DFT results

In the lab, bulk BaCu2Se2 (Pnma) shows a band gap of 1.63 eV (diffuse reflectance). The (11-20) facet of barium copper selenide BaCu2Se2 (P-3m1) (10.4 Å film) was studied in r2SCAN, where its calculated electronic band gap equals 1.17 eV.
Within LDA, P substituting for Se in MgZn5S5Se (P3m1) (1 in 4) (remark: doubtful: the moment doesn't fit the electron count, so bands are partly filled on this k-mesh) is found to have a total magnetization of the cell of 0.556 μ_B and a maximum local spin moment of 0.110 μ_B.
Within PBEsol, the (100) facet of cobalt platinum silicide Co2PtSi2 (P4/mbm) (6.6 Å film) is found to have a work function of 4.93 eV.
The (100) facet of Co-Pd-Ni compound Co2PdNi (I-4m2) (3.6 Å film) was studied in HSE06 (remark: doubtful: the cells may be in different spin or electronic states, so their differences needn't come from the stated change), where its work function equals 4.50 eV.
Within HSE06, the (001) facet of pyrite-type GeN2 (11.7 Å film) is found to have an ionization potential of 5.50 eV.
Within r²SCAN+rVV10, rhombohedral Sb (R-3m) (remark: doubtful) is found to have an electronic DOS in a window of about ±0.4 eV centered on the Fermi energy of 0.131 states/eV per atom.
A neutral missing Rh atom in LaRhAsO (P4/nmm) (32-atom cell, from the pure elements) was studied in r2SCAN, where its defect formation energy equals 1.28 eV.
Within MACE-MPA-0 (machine-learned potential), the (100) facet of strontium calcium telluride SrCaTe4 (P4/nbm) (3.4 Å film) is found to have a surface energy σ of 0.43 J/m².
Within HSE06, a neutral P vacancy (site 2 of 6) in In3AlNP3 (R3m) (48-atom cell, from the pure elements) (remark: doubtful: it includes the strain energy of another functional's geometry) is found to have a defect formation energy of 4.00 eV.
Within r²SCAN+rVV10, the calcium iron silicide CaFe2Si2 (I4/mmm) is found to have an electronic DOS in a window of about ±0.4 eV centered on the Fermi energy of 0.491 states/eV per atom, a spin polarization near EF of 17.15 % and a maximum local spin moment of 2.234 μ_B.
Within PET-MAD-S 1.6 (machine-learned potential), the (010) facet of titanium vanadium silicide Ti2VSi3 (Amm2) (3.7 Å film) is found to have a surface energy σ of 2.33 J/m².
Within MACE-MPA-0 (machine-learned potential), the W-Co compound WCo (P-1) is found to have an atomic volume of 12.9 Å3/atom.
Within PBEsol, LaZrCu (Cmcm) is found to have an electronic DOS in a window of about ±0.2 eV centered on the Fermi energy of 1.006 states/eV per atom.
NaHClBr (Cm) was studied in PBEsol, where its frequency of the lowest Γ-point optical mode (negative values denote imaginary frequencies) equals 73.92 1/cm.
C substituting for O (site 3 of 4) in monoclinic LaTaO4 (P21/c) (3.12% C) was studied in HSE06, where its a-axis length equals 7.663 Å, its cell parameter along the b axis equals 5.539 Å, its c-axis lattice parameter equals 7.916 Å, its ⟨d⟩ from the doped site to its 2 NNs equals 2.154 Å and its per-atom volume change ΔV/V0 equals 0.790 %.
Within r²SCAN+rVV10, a neutral missing N atom in magnesium rhodium nickel nitride MgRh2NiN (P4/mmm) (30-atom cell) is found to have an electronic DOS in a window of about ±0.4 eV centered on the Fermi energy of 0.709 states/eV per atom.